Li substituting for Sn in Ti2Sn in P63/mmc (1 in 12) was studied in DFT-PBEsol, where its density of states N(E) averaged over approximately E_F ± 0.4 eV equals 1.003 states/eV per atom.
Within N12, Ga₂In₃PSb₄ in No. 160 is found to have a density of states N(E) averaged over approximately E_F ± 0.4 eV of 0.102 states/eV per atom.
A neutral Pd vacancy defect in PdLa₃ in No. 63 (supercell of 24 atoms) was studied in OFR2, where its density of states N(E) averaged over approximately E_F ± 0.4 eV equals 1.432 states/eV per atom.
Within DFT (r2SCAN), Ag substituting for Mn in Mn₂B (dimanganese boride) in No. 140 (1 out of 16) (remark: doubtful) is found to have a density of states N(E) averaged over approximately E_F ± 0.4 eV of 0.538 states/eV per atom, a degree of spin polarisation around E_F of -1.96 %, a net μ_spin per cell of 12.65 μ_B and a maximum local spin moment of 2.957 μ_B.
Within rev-vdW-DF2, Hf3TiBi2P2 in P3m1 is found to have a density of states N(E) averaged over approximately E_F ± 0.4 eV of 0.367 states/eV per atom.
Cu₄AgCo₂ in No. 160 was studied in DFT-PBEsol, where its density of states N(E) averaged over approximately E_F ± 0.4 eV equals 0.732 states/eV per atom, its degree of spin polarisation around E_F equals -55.64 % and its maximum local spin moment equals 1.644 μ_B.
Within DFT-PBEsol, Zn₂Ir₃Fe in No. 65 is found to have a density of states N(E) averaged over approximately E_F ± 0.4 eV of 0.647 states/eV per atom, a degree of spin polarisation around E_F of 27.03 %, a Voigt–Reuss–Hill shear modulus of 95.80 GPa, a polycrystalline Young's modulus (Hill) of 254.6 GPa, a maximum local spin moment of 2.999 μ_B and a Hill-averaged Poisson ratio of 0.329.
MnTiTe₄ in No. 164 was studied in mBEEF, where its density of states N(E) averaged over approximately E_F ± 0.4 eV equals 0.459 states/eV per atom, its degree of spin polarisation around E_F equals 50.41 % and its maximum local spin moment equals 3.582 μ_B.
Lu substituting for Y (15-fold site) in Sn₃Y₅ in No. 193 (1 out of 20) was studied in DFT-PBEsol, where its density of states N(E) averaged over approximately E_F ± 0.4 eV equals 0.691 states/eV per atom.
Neutral interstitial Hf in GaHf₃N in No. 63 (supercell of 30 atoms) was studied in hybrid DFT (HSE06), where its density of states N(E) averaged over approximately E_F ± 0.4 eV equals 0.373 states/eV per atom.
Within DFT-PBEsol, Mg substituting for Ag in Zn₄AgBa₂Ge₃ in No. 115 (1 out of 4) is found to have a density of states N(E) averaged over approximately E_F ± 0.4 eV of 0.340 states/eV per atom.
Within vdW-DF3-opt1, Sr substituting for Ba in Ga₃In₄Ba in No. 123 (1 out of 4) is found to have a density of states N(E) averaged over approximately E_F ± 0.4 eV of 0.356 states/eV per atom.
Cd substituting for Ga in Mg₅Ga₂ (pentamagnesium digallide) in No. 15 (1 out of 8) was studied in OFR2, where its density of states N(E) averaged over approximately E_F ± 0.4 eV equals 0.332 states/eV per atom.
Ag substituting for Rh (site 5 of 7) in CoRh in No. 156 (doped with 14.3% silver) was studied in v2-sregTM, where its density of states N(E) averaged over approximately E_F ± 0.4 eV equals 1.155 states/eV per atom, its degree of spin polarisation around E_F equals -27.03 %, its net μ_spin per cell equals 14.76 μ_B and its maximum local spin moment equals 1.995 μ_B.
Within optB88-vdW, a neutral Mo-on-Sn antisite (9-fold site) in Sn₅Mo in No. 140 (supercell of 24 atoms) is found to have a density of states N(E) averaged over approximately E_F ± 0.4 eV of 0.488 states/eV per atom.
When FeAl (Pm-3m) is measured, the ordered moment is 0 μB (for Fe). FeAl in Pm-3m was studied in AM05+SOC, where its density of states N(E) averaged over approximately E_F ± 0.4 eV equals 1.189 states/eV per atom, its maximum local spin moment equals 0.698 μ_B and its maximum absolute m_orb over all atomic sites equals 0.043 μ_B.
Within r2SCAN+SOC, Sn substituting for Sb (5-fold site) in La2Pd4AgSb3 in C222 (1 in 9) is found to have a density of states N(E) averaged over approximately E_F ± 0.4 eV of 0.413 states/eV per atom.
Al₂Cu₃CoHf₂ in No. 156 was studied in HSE12s, where its density of states N(E) averaged over approximately E_F ± 0.4 eV equals 0.407 states/eV per atom.
Hg substituting for Al (site 3 of 4) in Ga4Al4N7As in Cm (12.5% Hg) was studied in MS-B86bl, where its density of states N(E) averaged over approximately E_F ± 0.4 eV equals 0.028 states/eV per atom.
RuLiO₂ in No. 58 was studied in LAK, where its density of states N(E) averaged over approximately E_F ± 0.4 eV equals 0.433 states/eV per atom.
A neutral interstitial H atom in YSb₄Te₇ in No. 164 (supercell of 36 atoms) was studied in optB88-vdW, where its density of states N(E) averaged over approximately E_F ± 0.4 eV equals 0.333 states/eV per atom.
Pt₃RhSr₂Si₄ in No. 115 was studied in DFT-PBEsol, where its density of states N(E) averaged over approximately E_F ± 0.4 eV equals 0.473 states/eV per atom.
Within hybrid DFT (HSE06), Ni substituting for Ge in WGe₂ (tungsten digermanide) in No. 139 (doped with 5.56% nickel) is found to have a density of states N(E) averaged over approximately E_F ± 0.4 eV of 0.262 states/eV per atom.
Within DFT (r2SCAN), PtFeCr₂Zr₈ in No. 21 is found to have a density of states N(E) averaged over approximately E_F ± 0.4 eV of 1.100 states/eV per atom and a degree of spin polarisation around E_F of -5.18 %.
Within r2SCAN+SOC, Ga₂Cu₃Y in No. 194 is found to have a density of states N(E) averaged over approximately E_F ± 0.4 eV of 0.403 states/eV per atom.
Nb2MoCu in P4/mmm was studied in WC, where its density of states N(E) averaged over approximately E_F ± 0.4 eV equals 0.765 states/eV per atom.
Within DFT (r2SCAN), a neutral Si-on-Pd antisite (11-fold site) in Pd₆SrSi₄ in No. 187 (supercell of 33 atoms) is found to have a density of states N(E) averaged over approximately E_F ± 0.4 eV of 0.372 states/eV per atom.
Within DFT (r2SCAN), Mn₂TaGe in No. 123 is found to have a density of states N(E) averaged over approximately E_F ± 0.4 eV of 0.458 states/eV per atom, a degree of spin polarisation around E_F of -69.76 %, a Voigt–Reuss–Hill shear modulus of 73.96 GPa, a polycrystalline Young's modulus (Hill) of 190.0 GPa, a stiffness matrix element C11 of 400.3 GPa and a stiffness matrix element C12 of 132.2 GPa.
Within HSE06+D3(BJ), a neutral Hf-on-Ta antisite in TaHfS₂Te₂ in No. 156 (supercell of 24 atoms) is found to have a density of states N(E) averaged over approximately E_F ± 0.4 eV of 0.326 states/eV per atom.
Hf substituting for Zr in ordered Zr₀.₅Ti₀.₅Au₃ in No. 12 (1 out of 4) was studied in DFT (r2SCAN), where its density of states N(E) averaged over approximately E_F ± 0.4 eV equals 0.589 states/eV per atom.
Within DFT (r2SCAN), ScRh4Ga3 in Pmmm is found to have a density of states N(E) averaged over approximately E_F ± 0.4 eV of 0.288 states/eV per atom.
In substituting for Pd (3-fold site) in Pd₄Sr₂As₃ in No. 119 (1 out of 20) was studied in DFT-PBEsol, where its density of states N(E) averaged over approximately E_F ± 0.4 eV equals 0.399 states/eV per atom.